DFT results

Ge4Si7Sn (P3m1), +3% equibiaxial strain in (0001), other strain components zero by HSE → calculated E_g^dir 0.444 eV
ordered In0.75Ga0.25P (Amm2) by HSE06@PBE → calculated E_g^dir 1.271 eV [experiment: In0.75Ga0.25P (P63mc): band gap = 1.6 eV (nanostructure, 10 K, photoluminescence assigned to band-to-band emission)]
SrZrN2 (R-3m) by M08-HX → calculated E_g^dir 4.042 eV
BiCaCu (P63mc) by HSE (remark: doubtful) → calculated E_g^dir 0.495 eV